revTPSS predicts that WMo [Cmmm] (-3% biaxial strain in the (001) plane) has a density of states within about 0.2 eV of the Fermi energy of 0.520 states/eV per atom, a mean magnitude of the group velocity on the Fermi surface of 8.030 10⁵ m/s, a strain energy of 52.27 meV atom⁻¹ and an average in-plane normal stress (+ tensile, − compressive) of -19.11 GPa.
rigid-ion Morse (force field) predicts that rhombohedral MgZnO2 [R-3m] (uniaxial strain ε = +1% along [11-20]) has a lowest ω_opt(Γ) (< 0 if imaginary) of 119.4 1/cm.
rev-vdW-DF2 predicts that triclinic Sn3SeO6 [P-1] ((001)-plane biaxial strain: +1.6%) (remark: doubtful) has a hole effective mass (harmonic mean over directions) of 2.508 m₀.
DFT (PBE) predicts that trigonal SiGe [P-3m1] has a bulk modulus B of 74 GPa.
MACE-MPA-0 (machine-learned potential) predicts that tetragonal B3InP4 [P-4m2] has a Hill shear modulus of 41.52 GPa, an E_VRH of 110.4 GPa, a second-order elastic constant C11 of 188.0 GPa, a second-order elastic constant C12 of 36.28 GPa, a second-order elastic constant C13 of 87.98 GPa and a second-order elastic constant C33 of 174.9 GPa.
GFN1-xTB (tight binding) predicts that orthorhombic W3MoSe8 [Imm2] ((001)-plane biaxial strain: +1%) has a calculated energy band gap of 1.53 eV.
DFT (PBEsol) gives trigonal In5BN4P2 [P3m1] ((0001)-plane biaxial strain: +1%) a calculated energy band gap of 0.00 eV.
PW91 gives cubic WMoO6 [Fm-3m] ((001)-plane biaxial strain: +2%) a strain energy of 16.81 meV atom⁻¹ and an average in-plane normal stress (+ tensile, − compressive) of 10.44 GPa.
revPBE gives orthorhombic K2NaGaP2 [Ibam] (uniaxial strain ε = +1.5% along [010]) (remark: doubtful) a hole effective mass (harmonic mean over directions) of 0.586 m₀.
DFT-LDA predicts that hexagonal AlB3N4 [P-6m2] has a calculated Eg (direct) of 2.914 eV.
DFT (PBEsol) gives Sc7AlN8 [C2/m] (+1.5% uniaxial strain along [010]) a strain energy of 2.970 meV atom⁻¹ and a σ_uniaxial (tensile > 0) of 5.798 GPa.
DFT (PBEsol) predicts that orthorhombic GaPO4 [C2221] (remark: doubtful: it includes the strain energy of another functional's geometry) has a heat of formation of -2.06 eV/atom. Measurements on GaPO4 (trigonal, P3121) find a formation enthalpy of -1413 kJ/mol, or -2.441 eV/atom.
DFT (PBE) gives tetragonal Cs2ClBr [P4mm] a volume per atom of 39.6 Å3/atom.
r2SCAN meta-GGA predicts that double perovskite Ba2YNbO6 (+1% (111) biaxial strain, out-of-plane dimension fixed) (remark: without LO-TO splitting) has a highest Γ-point phonon frequency of 786 1/cm. When unstrained Ba2YNbO6 (Fm-3m) is measured, the highest zone-centre phonon is 806 cm⁻¹ (powder, Raman).
PBE+D3(BJ) gives hexagonal AlB2As3 [P-6m2] (at 8 GPa) a unit-cell parameter a of 3.318 Å, a c-axis lattice parameter of 19.57 Å, a mass density of 4.864 g cm⁻³, a mean nearest-neighbour distance of 2.056 Å, a shortest B–X distance (X in the first shell) of 1.916 Å and a d_max from B to its first coordination shell of 2.082 Å.
DFT (PBE) gives rutile-type ZrO2 [P42/mnm] (+3.6% biaxial strain in the (001) plane, other dimensions held) a strain energy of 38.50 meV atom⁻¹ and an average in-plane normal stress (+ tensile, − compressive) of 11.79 GPa.